| formula | space group | system | theory | remark | result | observed |
|---|---|---|---|---|---|---|
| Sc4C2SbTe | P-6m2 | (11-20) surface, 8.6 Å film | PBEsol | doubtful: this method may have relaxed the cell to another structure than the given one | work function 3.51 eV | - |
| BaZrO3 | I4/mcm | Bi substituting for Zr, 1 in 8 | r²SCAN+rVV10 | doubtful: the moment doesn't fit the electron count, so bands are partly filled on this k-mesh | computed widest gap near the Fermi level 1.263 eV; computed gap between filled and empty levels 0.000 eV | undoped BaZrO3 (perovskite, Pm-3m): band gap = 5.0 eV (powder, optical spectroscopy) |
| Nb5In2 (001) | C2/m, No. 12 | film 14.7 angstroms in thickness | WC | - | work function 3.61 eV | - |
| ordered Ta0.25Nb0.75Co | Pm, No. 6 | - | MACE-MPA-0 (machine-learned potential) | - | volume 14.4 Å³/atom | - |